First-principles data

Crystal & Symmetry & System & Functional & Remark & Result & observed \\
\hline
chalcopyrite LiInTe$_{2}$ & - & - & Meep, on r2SCAN+rVV10 with the gap of HSE06 & - & extinction ratio of the wire-grid polariser at a wavelength of 248 nm 42.5 dB; transmittance of the wire-grid polariser at a wavelength of 248 nm 43 % & - \\
BaTa2Si4O14 & Pc & - & r2SCAN & - & volume per atom 15 Å³/atom & - \\
calcium osmium boride (CaOs$_{4}$B$_{4}$) & P4$_{2}$/n & - & r2SCAN & - & theoretical density 12.37 g cm⁻³; ΔE vs. competing phases 16 meV/atom; cohesive energy of the solid 6.91 eV per atom; DOS at E$_{F}$ 0.69 per eV per atom & - \\
rubidium cerium copper selenide (RbCeCuSe$_{3}$) & Cmcm & - & a photodiode's simulation (drift-diffusion, with HSE06's gap and carriers and r2SCAN+rVV10's spectrum) & for evenly absorbed light, since the calculation absorbs none & bandwidth (BW) as a photodiode 0.04 GHz; saturation current density J$_{sat}$ 6.9 A/cm² & - \\
calcium gallium phosphide (CaGa$_{2}$P$_{2}$) & P2/m & - & r2SCAN & - & formation enthalpy -0.8 eV per atom & - \\
BaNiO2 & Cmcm & temperature: 600, bands: hse06, carriers: holes, doping: 19 & r2SCAN's bands fitted to HSE06's (with spin-orbit coupling) & - & E$_{CBM}$ − E$_{VBM}$ of the bands used (HSE06+SOC) 2.66 eV & - \\
KNa$_{2}$Au$_{2}$ intermetallic & P4$_{2}$/mnm & - & r2SCAN & - & calculated E$_{gap}$ 0.0 eV & - \\
Th$_{6}$Ni$_{5}$Bi$_{8}$ intermetallic & I-4 & - & r2SCAN & - & modulus of rigidity (G) 56 GPa; Young modulus 140 GPa & - \\
Cu2HgTiTe4 & P-42m & (100) surface & r2SCAN & may be polar & surface formation energy 0.5 J m⁻² & - \\
iron aluminum titanium oxide (FeAlTiO$_{5}$) & Cmc2$_{1}$ & - & r2SCAN+U, quasi-harmonic to first order & - & α$_{V}$/3 (300 K, r2SCAN+U) 5.5 ppm/K; mean α$_{L}$ (r²SCAN+U, 300–1000 K) 7.1 ppm/K; r2SCAN+U Grüneisen parameter γ at 300 K 1.18; isochoric thermal pressure coefficient γ$_{V}$ at 300 K from r2SCAN with a Hubbard U correction 3.24 MPa/K & - \\
LiBSe$_{2}$ & P-4m2 & temperature: 300, grain: 20 & Boltzmann equation in PET-MAD, on a structure that the potential relaxed and DFT didn't & - & average lattice thermal conductivity at 300 K for a grain size of 20 nm (BTE, machine-learning potential) 8.38 W/m·K & - \\
ordered CdSb$_{0.5}$As$_{0.5}$ & Pca2$_{1}$ & - & r2SCAN+rVV10 & - & κ$_{lat}$ along the a axis at 300 K from the phonon Boltzmann equation in r2SCAN 0.92 W/m·K; b-axis lattice thermal conductivity at 300 K from the Boltzmann transport equation with r2SCAN 0.91 W/m·K; c-axis lattice thermal conductivity at 300 K from the Boltzmann transport equation with r2SCAN 1.19 W/m·K; phonon MFP at 50% of cumulative κ$_{L}$ at 300 K from the Boltzmann transport equation with r2SCAN 56.6 nm; isotopically pure average lattice thermal conductivity at 300 K (r2SCAN, BTE) 1.01 W/m·K; r2SCAN BTE 4ph share of heat-carrying phonon scattering at T = 300 K 16.0 % & - \\
RhSn intermetallic & P-62m & - & PBEsol & - & volume per atom 19 Å³/atom & RhSn (P213): volume 16.90 Å³/atom (diffraction) \\
lanthanum gallium chromium oxide (La$_{3}$Ga$_{3}$Cr$_{2}$O$_{12}$) & Ia-3d & - & r2SCAN+U & - & modulus of rigidity (G) 77 GPa; Young modulus 200 GPa & - \\
antiperovskite Co$_{3}$CuN & - & - & OFR2 & - & largest atomic magnetic moment 1.38 μB; saturation magnetic polarisation J$_{s}$ 1.03 T; absolute spin polarisation at the Fermi level 60 %; energy advantage of parallel spin alignment over the best alternative arrangement 53 meV per magnetic atom & - \\
CaMgZr3C2O3 & R3m & - & r2SCAN & - & theoretical density 5.48 g cm⁻³; cohesive energy of the solid 6.65 eV per atom; DOS at E$_{F}$ 0.131 per eV per atom & - \\
strontium copper germanide (SrCu$_{2}$Ge$_{2}$) & I4/mmm & - & r2SCAN+rVV10 & - & calculated E$_{gap}$ 0.0 eV & - \\
Ti4N3 & C2/m & (101) surface & r2SCAN & - & vacuum work function 3.3 eV & - \\
NiGe(BO3)2 & R-3 & temperature: 300 & r2SCAN+U & without scattering by spins & maximum directional κ$_{L}$ at 300 K from the r2SCAN+U phonon Boltzmann transport equation 23.21 W/m·K; average lattice thermal conductivity of the isotopically pure crystal at 300 K (BTE, r2SCAN+U) 21.92 W/m·K; r2SCAN+U phonon thermal conductivity in the a direction at 300 K from Boltzmann transport theory 23.21 W/m·K; r2SCAN+U phonon thermal conductivity in the b direction at 300 K from the Boltzmann transport equation 23.21 W/m·K; r²SCAN+U Boltzmann transport lattice thermal conductivity κ$_{lat}$ along [001] at 300 K 17.09 W/m·K & - \\
lead rhenium oxide (Pb$_{2}$Re$_{2}$O$_{9}$) & I-4 & - & HSE06 & - & calculated minimum direct energy gap 3.78 eV; calculated E$_{gap}$ with SO coupling 3.58 eV & - \\
scandium tantalum nitride (Sc$_{3}$TaN$_{4}$) & P6$_{3}$/mmc & - & PBEsol & - & resistivity ρ at 300 K 20 μΩ cm & - \\
FeAu$_{7}$ intermetallic & Fm-3m & - & r2SCAN & - & volume per atom 17 Å³/atom & - \\
CuBe$_{30}$BSe$_{32}$ & Pmm2 & - & HSE06 & - & calculated E$_{gap}$ 3.0 eV & - \\
FeNi intermetallic & I4$_{1}$/amd & - & r2SCAN & - & volume per atom 11 Å³/atom & FeNi (P4/mmm): volume 11.49 Å³/atom (diffraction) \\